{"formula": "rhombohedral LaAlPAs", "sg": "R3m", "case": "on the lattice of TlAlPAs", "xc": "sX-LDA", "calculated band gap [eV]": 1.25}
{"formula": "CdI2-type silicon(IV) sulfide", "sg": "P-3m1", "case": "+1% uniaxial strain along [11-20]", "xc": "PBEsol+D3", "calculated band gap [eV]": 1.25}
{"formula": "cubic MgF2 (magnesium difluoride)", "sg": "Pa-3", "xc": "LDA", "calculated band gap [eV]": 7.06, "measured": "MgF2 (P42/mnm): band gap 12.4 eV (reflectance)"}
{"formula": "rhombohedral ordered In0.125Ga0.375Al0.5As", "sg": "R3m", "case": "on the lattice of InGa3Al4P8", "xc": "HSE06", "calculated band gap [eV]": 1.39}
{"formula": "Cs2AsF5", "sg": "I4mm", "xc": "QSGW", "calculated band gap [eV]": 8.77}
{"formula": "rock-salt cadmium(II) sulfide", "sg": "Fm-3m", "case": "+1% uniaxial strain along [110], other dimensions held", "xc": "sX-LDA", "calculated band gap [eV]": 0.93, "measured": "unstrained CdS (P63mc): band gap 2.41 eV"}
{"formula": "In2ScGaN4", "sg": "R3m", "case": "on the lattice of Y2ScGaN4", "xc": "HSE06", "calculated band gap [eV]": 1.74}
{"formula": "orthorhombic RuTiCN", "sg": "Amm2", "xc": "r2SCAN", "calculated band gap [eV]": 0.00}
{"formula": "rhombohedral ordered Cd0.5Hg0.5O", "sg": "R-3m", "xc": "r2SCAN", "calculated band gap [eV]": 0.91}
{"formula": "trigonal Cd6SSeTe4", "sg": "P3m1", "xc": "vdW-DF-cx", "calculated band gap [eV]": 0.00}
{"formula": "orthorhombic ordered TiSi0.5Ge0.5", "sg": "Pmmm", "xc": "BEEF-vdW", "calculated band gap [eV]": 0.00}
{"formula": "orthorhombic Ga2AlSb3", "sg": "C222_1", "xc": "AM05", "calculated band gap [eV]": 0.43}
{"formula": "ottemannite (Sn2S3)", "sg": "Pnma", "case": "+1.5% uniaxial strain along [010], other dimensions held", "xc": "PBEsol0", "calculated band gap [eV]": 1.94, "measured": "unstrained Sn2S3 (Pnma): band gap 1.1 eV (single crystal, 300 K, indirect, XPS and IPES)"}
{"formula": "trigonal K3Ta2BiO9", "sg": "P-3m1", "case": "+2.25% biaxial strain in the (0001) plane, other dimensions held", "xc": "PBEsol", "calculated band gap [eV]": 0.96}
{"formula": "cubic Mn2CoIn", "sg": "F-43m", "xc": "HSE06", "remark": "not the ground state", "calculated band gap [eV]": 0.00}
{"formula": "orthorhombic Mo4AlPt3", "sg": "Amm2", "xc": "HSE03+SOC", "calculated band gap [eV]": 0.00}
{"formula": "tetragonal ordered Sr0.75Ca0.25Br2", "sg": "I4/mmm", "xc": "GW (G₀W₀@r2SCAN)", "calculated band gap [eV]": 6.30}
{"formula": "monoclinic Ca3Al2As4", "sg": "C2/c", "xc": "PBEsol", "calculated band gap [eV]": 0.97}
{"formula": "tetragonal ordered Mg0.5Hg0.5SnAs2", "sg": "I-4", "xc": "r2SCANh", "calculated band gap [eV]": 0.51}
{"formula": "monoclinic PtSeBr2", "sg": "P2_1/m", "case": "on the lattice of PtTeBr2", "xc": "HSEsol", "calculated band gap [eV]": 1.82}
{"formula": "1T-hafnium(IV) selenide", "case": "-1% uniaxial strain along [0001]", "xc": "LDA (VWN)", "calculated band gap [eV]": 0.32, "measured": "unstrained HfSe2 (1T octahedral layered, P-3m1): band gap 1.13 eV"}
{"formula": "C2NbMo3", "sg": "P-3m1", "xc": "HSE06", "calculated band gap [eV]": 0.00}
{"formula": "trigonal ordered Mg0.125Cd0.875S", "sg": "P3m1", "xc": "PBEsol", "calculated band gap [eV]": 1.33}
{"formula": "Ti2Ag4Ni2B", "sg": "I4/mmm", "case": "on the lattice of Ti2Rh4Ni2B", "xc": "HSE06", "calculated band gap [eV]": 0.00}
{"formula": "cubic ZrIrSb", "sg": "F-43m", "xc": "SCAN", "calculated band gap [eV]": 1.78, "measured": "optical gap 1.9 eV (diffuse reflectance)"}
{"formula": "trigonal HfNb2Au9", "sg": "P-3m1", "case": "on the lattice of Nb2VAu9", "xc": "TM", "calculated band gap [eV]": 0.00}
{"formula": "orthorhombic Ti3Ru4Ta", "sg": "Pmmm", "xc": "HSE06", "calculated band gap [eV]": 0.00}
{"formula": "GaBAs2", "sg": "R3m", "xc": "SOGGA11-X", "calculated band gap [eV]": 2.77}
{"formula": "SrVNO2", "sg": "Ima2", "xc": "HSE06", "calculated band gap [eV]": 2.95}
{"formula": "tetragonal ordered Cd0.75Zn0.25Se", "sg": "I-42m", "xc": "HLE17", "calculated band gap [eV]": 1.63}
{"formula": "TiNbRu4Rh2Al4", "sg": "C2/m", "xc": "HSE06", "calculated band gap [eV]": 0.00}
{"formula": "monoclinic K2ThI2Br4", "sg": "C2/m", "xc": "RS-DDH", "calculated band gap [eV]": 6.15}